{"formula": "rhombohedral Mo3C2P", "sg": "R32", "case": "-1% biaxial strain in the (0001) plane", "xc": "PBE", "strain component in the direction normal to (0001) [%]": 0.607}
{"formula": "rhombohedral germanium selenide", "sg": "R3m", "xc": "AM05", "volume [Å3/atom]": 22.1, "measured": "GeSe (Pnma): volume = 22.57 Å³/atom (diffraction)"}
{"formula": "Mn2Fe2PtNi3", "sg": "Amm2", "xc": "WC", "total magnetic moment per atom [μ_B/atom]": 1.77}
{"formula": "orthorhombic BiAuF4", "sg": "Cmmm", "xc": "r²SCAN+D3(BJ)", "formation energy from the elements [eV/atom]": -1.67}
{"formula": "kyanite (Al2SiO5)", "case": "-3% uniaxial strain along [001]", "xc": "HSE06@PBE", "calculated smallest direct gap [eV]": 7.989, "measured": "unstrained Al2SiO5 (kyanite, P-1): band gap = 9.4 eV (300 K, normal-incidence specular reflectance)"}
{"formula": "tetragonal ScNbO4 (scandium niobate)", "sg": "P-4m2", "xc": "PBE", "remark": "doubtful", "electron effective mass m* [m_0]": 0.64}
{"formula": "cubic NiRu", "sg": "Pm-3m", "xc": "WC", "density of electronic states g(E) within roughly 0.2 eV on either side of the Fermi level [states/eV per atom]": 1.146, "mean carrier speed at the Fermi energy [10⁵ m/s]": 4.186}
{"formula": "monoclinic ordered Si2.5Ge0.5N4", "sg": "Pm", "case": "+1.5% uniaxial strain along [100]", "xc": "HSE06@PBE", "calculated bandgap energy [eV]": 5.49}
{"formula": "orthorhombic ordered Ge0.5Si0.5O2", "sg": "Cmmm", "case": "-2% uniaxial strain along [001]", "xc": "PBEsol", "a-axis lattice constant [Å]": 6.131, "unit cell dimension b [Å]": 6.174, "lattice constant c [Å]": 2.739, "density [g cm⁻³]": 5.276, "avg. NN distance rNN [Å]": 1.808, "shortest bond length from O to its first coordination sphere [Å]": 1.786}
{"formula": "monoclinic Mo3Ti3Hf2N8", "sg": "Pm", "case": "at 10 GPa", "xc": "SevenNet-l3i5 (machine-learned potential)", "volume [Å3/atom]": 10.2}
{"formula": "trigonal Mo3Nb2HfN6", "sg": "P3m1", "xc": "PBEsol", "density of electronic states g(E) within roughly 0.4 eV on either side of the Fermi level [states/eV per atom]": 0.467}
{"formula": "rock-salt SnSb", "sg": "Fm-3m", "xc": "LDA", "formation energy from the elements [eV/atom]": 0.01}
{"formula": "ZrGeSi2O8", "sg": "P3m1", "xc": "rigid-ion Morse (force field)", "lowest zone-centre optic mode frequency (negative when imaginary) [cm-1]": -205.1}
{"formula": "ilmenite-type manganese metastannate", "xc": "PBE", "volume [Å3/atom]": 12.6, "measured": "volume = 12.02 Å³/atom (diffraction)"}
{"formula": "NaIn3", "sg": "Pm-3m", "xc": "AM05", "formation energy from the elements [eV/atom]": -0.09}
{"formula": "cubic Nb2Si", "sg": "Fm-3m", "xc": "PBE", "density of electronic states g(E) within roughly 0.2 eV on either side of the Fermi level [states/eV per atom]": 0.764, "mean carrier speed at the Fermi energy [10⁵ m/s]": 5.080, "isotropic shear modulus μ (Hill approximation) [GPa]": 23.26, "Young's modulus E in the Hill approximation [GPa]": 66.47}